Computed values

- K2I3BrF2 (#107): r2SCAN+D3(BJ) mean electron effective mass 0.39 m_e
- Ir7Pd2 (#162): rVV10 density of states within about 0.2 eV of the Fermi level 1.176 states/eV per atom
- CuNb13O33 (#12), +4.5% biaxial strain in the (100) plane, other dimensions held: DFT (r2SCAN) energy relative to the unstrained cell 60.76 meV/atom, mean in-plane stress, positive in tension 12.90 GPa
- Cs2LiYI6 (#225), +1% uniaxial strain along [110]: MS-PBEl energy relative to the unstrained cell 0.283 meV/atom, uniaxial stress, positive in tension 0.135 GPa
- Sc3Ti3P2As3Sb (Cm), on the lattice of Y3Sc3P2As3Sb: DFT-PBEsol mean distance to the nearest neighbour 2.651 Å, mean distance from the Ti site to its 6 nearest neighbours 2.785 Å
- In5GaP4Sb2 (#6): PET-OMAD-S (machine-learned potential) shear modulus (Hill average) 25.52 GPa, Young's modulus (Hill average) 66.52 GPa, Poisson's ratio (Hill average) 0.303, Vickers hardness (empirical estimate) 3.854 GPa, longitudinal speed of sound in a polycrystal 4.197 km/s, transverse speed of sound in a polycrystal 2.230 km/s
- Ga2Al2AsSb3 (C2): DFT (r2SCAN) longitudinal speed of sound in a polycrystal 4.724 km/s, transverse speed of sound in a polycrystal 2.741 km/s, elastic Debye temperature 300.0 K
- Au2SnSb (P4/mmm), +0.8% uniaxial strain along [110]: MS-PBEl density of states within about 0.2 eV of the Fermi level 0.434 states/eV per atom, mean Fermi velocity 11.69 10⁵ m/s, energy relative to the unstrained cell 0.772 meV/atom, uniaxial stress, positive in tension 1.332 GPa
- Cu2Pb3Se3Te2 (#166): DFT (r2SCAN) formation energy -0.22 eV/atom
- AgCd2AlTe4 (I-42m): MACE-MPA-0+D3(BJ) (machine-learned potential) bulk modulus 42 GPa
- SrLaRu2Ge2 (#99), +6.75% shear strain between [100] and [001]: DFT (LDA) density of states within about 0.2 eV of the Fermi level 0.719 states/eV per atom, energy relative to the unstrained cell 6.963 meV/atom, shear stress 1.519 GPa
- Li2HPS4 (#1), -3% uniaxial strain along [100]: r2SCANh calculated band gap 3.56 eV
- ZrVTi2Si4 (Pmmm): r2SCAN+rVV10 density of states within about 0.2 eV of the Fermi level 0.500 states/eV per atom
- NiAl4 (#87), +1.2% biaxial strain in the (001) plane: DFT (r2SCAN) density of states within about 0.2 eV of the Fermi level 0.407 states/eV per atom, energy relative to the unstrained cell 2.446 meV/atom, mean in-plane stress, positive in tension 2.099 GPa
- δ-GaSe (P63mc): MVS calculated smallest direct gap 2.469 eV; vs experimental value: GaSe (P63mc): band gap = 3.5 eV (film, 1 layer, 77 K, scanning tunnelling spectroscopy)
- ZrTiO4 (P2/c): DFT (r2SCAN) volume 10.6 Å³/atom
- CaPdO3 (P63/mmc): SevenNet-0 (machine-learned potential) lowest optical phonon at the zone centre (negative if imaginary) -212.4 cm⁻¹
- NaGeBiTe3 (P3m1), +2% uniaxial strain along [0001]: rMGGAC mean electron effective mass 0.26 m_e
- CaHgGe (P63/mmc): DFT-PBEsol reflectance at 589 nm 65.56 %, refractive index at 589 nm 3.241, extinction coefficient at 589 nm 4.433, refractive index at 193 nm 0.893, extinction coefficient at 193 nm 1.862
- Y2OsPt3Si4 (#115), +1.2% biaxial strain in the (001) plane: hybrid DFT (HSE06) density of states within about 0.2 eV of the Fermi level 0.238 states/eV per atom, energy relative to the unstrained cell 4.368 meV/atom, mean in-plane stress, positive in tension 3.390 GPa
- cadmium monosulfide (#136): DFT (r2SCAN) elastic constant C11 52.68 GPa, elastic constant C12 55.56 GPa, elastic constant C13 51.00 GPa, elastic constant C33 97.86 GPa, elastic constant C44 13.16 GPa
- MoNb2Si3Ge3 (#5): SevenNet-l3i5 (machine-learned potential) bulk modulus 144 GPa
- ZrSnSe4 (#10), on the lattice of ZrPtSe4: vdW-DF-C09 density of states within about 0.2 eV of the Fermi level 0.159 states/eV per atom
- MgAl2SiO6 (#146): SCAN+rVV10 (remark: doubtful: it includes the strain energy of another functional's geometry) formation energy -3.26 eV/atom